{"compound": "ScGaGeSiO7", "space_group": "P1, triclinic", "system": "-3% biaxial strain in the (001) plane, other dimensions held", "method": "PBEsol", "remark": "without LO-TO splitting", "top optical phonon [cm⁻¹]": 1073}
{"compound": "NaY2Zn8In", "space_group": "Pmm2, orthorhombic", "method": "PET-MAD-S 1.6 (machine-learned potential)", "remark": "without LO-TO splitting", "top optical phonon [cm⁻¹]": 239}
{"compound": "Li3Ag", "space_group": "Fm-3m", "system": "+1.6% biaxial strain in the (001) plane", "method": "MACE-MPA-0 (machine-learned potential)", "remark": "without LO-TO splitting", "top optical phonon [cm⁻¹]": 334}
{"compound": "Ga6Al2NAs7", "space_group": "P3m1", "method": "MACE-MPA-0 (machine-learned potential)", "remark": "without LO-TO splitting", "top optical phonon [cm⁻¹]": 648}
{"compound": "Ba2TiSnO6", "space_group": "Fm-3m, cubic", "method": "PBE", "remark": "without LO-TO splitting", "top optical phonon [cm⁻¹]": 707}
{"compound": "Ge3Si", "space_group": "R3m", "system": "-1% biaxial strain in the (10-10) plane", "method": "PBE", "remark": "without LO-TO splitting", "top optical phonon [cm⁻¹]": 392}
{"compound": "AlBNP", "space_group": "P3m1, trigonal", "system": "+2% biaxial strain in the (0001) plane", "method": "PBE", "remark": "without LO-TO splitting", "top optical phonon [cm⁻¹]": 816}
{"compound": "Ga3ScAl2N6", "space_group": "P31m, trigonal", "method": "PET-OMat-S (machine-learned potential)", "remark": "without LO-TO splitting", "top optical phonon [cm⁻¹]": 711}
{"compound": "VNbO4", "space_group": "P-421m, tetragonal", "method": "CHGNet 0.3.0 (machine-learned potential)", "remark": "without LO-TO splitting", "top optical phonon [cm⁻¹]": 728}
{"compound": "InSe", "space_group": "I4/mcm, tetragonal", "method": "PBE", "remark": "without LO-TO splitting", "top optical phonon [cm⁻¹]": 220, "observed": "InSe (gamma (layered), R3m): highest zone-centre phonon 227 cm⁻¹ (Raman)"}
{"compound": "W2MoSi6", "space_group": "C222", "system": "-0.5% uniaxial strain along [001]", "method": "optB88-vdW", "remark": "without LO-TO splitting", "top optical phonon [cm⁻¹]": 407}
{"compound": "ordered Si0.5Sn0.5", "space_group": "Pmma, orthorhombic", "method": "SCAN", "remark": "without LO-TO splitting", "top optical phonon [cm⁻¹]": 417}
{"compound": "Co2PtNi2", "space_group": "R3m, rhombohedral", "method": "EAM (force field)", "remark": "without LO-TO splitting", "top optical phonon [cm⁻¹]": 301}
{"compound": "Ge3Hf3N8", "space_group": "P-6", "method": "PBE", "remark": "without LO-TO splitting", "top optical phonon [cm⁻¹]": 839}
{"compound": "HfGeO4", "space_group": "Cmmm, orthorhombic", "method": "PBE", "remark": "without LO-TO splitting", "top optical phonon [cm⁻¹]": 774}
{"compound": "CdSO3", "space_group": "P21/m, monoclinic", "method": "PBEsol", "remark": "without LO-TO splitting", "top optical phonon [cm⁻¹]": 932}
{"compound": "AgTlI2", "space_group": "I4/mcm, tetragonal", "system": "+1% biaxial strain in the (001) plane, other dimensions held", "method": "PBEsol", "remark": "without LO-TO splitting", "top optical phonon [cm⁻¹]": 135}
{"compound": "CuPt-ordered In0.5Ga0.5As", "system": "-1% biaxial strain in the (0001) plane", "method": "PET-OMAD-S (machine-learned potential)", "remark": "without LO-TO splitting", "top optical phonon [cm⁻¹]": 243}
{"compound": "CaCdSn2", "space_group": "P4/mmm, tetragonal", "system": "-1.2% biaxial strain in the (001) plane", "method": "PBE", "remark": "without LO-TO splitting", "top optical phonon [cm⁻¹]": 190}
{"compound": "ZnSnO2", "space_group": "P4/nmm, tetragonal", "method": "rev-vdW-DF2", "remark": "without LO-TO splitting", "top optical phonon [cm⁻¹]": 562}
{"compound": "ordered In0.75Ga0.25N", "space_group": "P3m1, trigonal", "method": "LDA", "remark": "without LO-TO splitting", "top optical phonon [cm⁻¹]": 670}
{"compound": "ordered Si0.375Ge0.625", "space_group": "Pmm2, orthorhombic", "system": "-0.75% biaxial strain in the (100) plane", "method": "PBEsol", "remark": "without LO-TO splitting", "top optical phonon [cm⁻¹]": 471}
{"compound": "In4Ga2Sb3As3", "space_group": "Cm, monoclinic", "method": "PET-MAD-S 1.6 (machine-learned potential)", "remark": "without LO-TO splitting", "top optical phonon [cm⁻¹]": 227}
{"compound": "MgSnN2", "space_group": "P3m1, trigonal", "method": "r²SCAN+rVV10", "remark": "without LO-TO splitting", "top optical phonon [cm⁻¹]": 670}
{"compound": "TaNb2P3", "space_group": "Amm2, orthorhombic", "method": "PET-OMat-S (machine-learned potential)", "remark": "without LO-TO splitting", "top optical phonon [cm⁻¹]": 380}
{"compound": "MgPbHfTiO6", "space_group": "F-43m, cubic", "method": "MACE-MPA-0+D3(BJ) (machine-learned potential)", "remark": "without LO-TO splitting", "top optical phonon [cm⁻¹]": 874}
{"compound": "SbAgSn2Al2", "space_group": "P-6m2, hexagonal", "method": "PET-OMat-S (machine-learned potential)", "remark": "without LO-TO splitting", "top optical phonon [cm⁻¹]": 216}
{"compound": "WZrSSe3", "space_group": "P3m1", "method": "GFN1-xTB (tight binding)", "remark": "doubtful: it relaxed to a cell whose proportions differ from the given one's by over 8%; without LO-TO splitting", "top optical phonon [cm⁻¹]": 370}
{"compound": "NaLuS2", "space_group": "R-3m", "system": "+1.2% shear strain between [1-100] and [11-20]", "method": "PBE", "remark": "without LO-TO splitting", "top optical phonon [cm⁻¹]": 278}
{"compound": "MoP2", "space_group": "C2/m, monoclinic", "method": "SevenNet-0 (machine-learned potential)", "remark": "without LO-TO splitting", "top optical phonon [cm⁻¹]": 350}
{"compound": "Fe2ZrO4", "space_group": "Fd-3m", "method": "PET-OMat-S (machine-learned potential)", "remark": "without LO-TO splitting", "top optical phonon [cm⁻¹]": 711}
{"compound": "alpha-quartz-type CO2", "method": "PBEsol", "remark": "without LO-TO splitting", "top optical phonon [cm⁻¹]": 1178, "observed": "CO2 (alpha-CO2 (cubic), Pa-3): highest zone-centre phonon 2344 cm⁻¹ (film, 65 K, infrared transmission spectroscopy)"}